1. tetragonal In$_2$GaP$_2$Sb [I-4m2]: HSE06 hybrid DFT theoretical widest gap near the Fermi level 0.709 eV, theoretical gap between filled and empty levels 0.709 eV
2. MnBi2Te4 [P-1], neutral Bi vacancy (7-fold site), 28-atom cell: HSE06 hybrid DFT (remark: not the ground state) theoretical widest gap near the Fermi level 0.817 eV, theoretical gap between filled and empty levels 0.000 eV, net spin moment of the cell 17 μB, largest spin moment on one atom 4.468 μB [experiment: undoped MnBi2Te4 (R-3m): band gap 0.17 eV (single crystal, 30 K, infrared interband onset)]
3. orthorhombic ordered Cd$_{0.4}$Zn$_{0.6}$O [Imm2]: HSE06 hybrid DFT theoretical widest gap near the Fermi level 1.630 eV, theoretical gap between filled and empty levels 1.630 eV [experiment: Cd0.4Zn0.6O (alloy, wurtzite, P63mc): optical gap 2.95 eV (direct, electrodeposited polycrystalline film, optical transmission)]
4. monoclinic Li$_3$HTeO$_4$ [P2$_1$/m], neutral tellurium vacancy defect (VTe), periodic cell with 36 atoms: rVV10 (remark: doubtful) theoretical widest gap near the Fermi level 1.660 eV
5. tetragonal Mg$_3$Cd$_3$Zn$_2$S$_8$ [P-4], neutral zinc vacancy defect (VZn) (site 2 of 2), periodic cell with 32 atoms: HSE06 hybrid DFT (remark: doubtful: the cell, or its vacuum, may be too small for this result) theoretical widest gap near the Fermi level 1.629 eV, theoretical gap between filled and empty levels 1.147 eV
6. β-CuCNS [P6$_3$mc], bismuth substitutional on copper (BiCu), 1 out of 8: TASK theoretical widest gap near the Fermi level 1.291 eV, theoretical gap between filled and empty levels 1.291 eV [experiment: undoped CuCNS (P63mc): band gap 3.6 eV]
7. tetragonal ordered BeSe$_{0.25}$Te$_{0.75}$ [P-4m2]: TPSSh theoretical widest gap near the Fermi level 2.538 eV, theoretical gap between filled and empty levels 2.538 eV
8. Rb2HfClBr5 [I4mm], Se substituting for Br (5-fold site), 1 in 20: HSE06 hybrid DFT theoretical widest gap near the Fermi level 1.905 eV, theoretical gap between filled and empty levels 1.905 eV, net spin moment of the cell 1 μB, largest spin moment on one atom 0.597 μB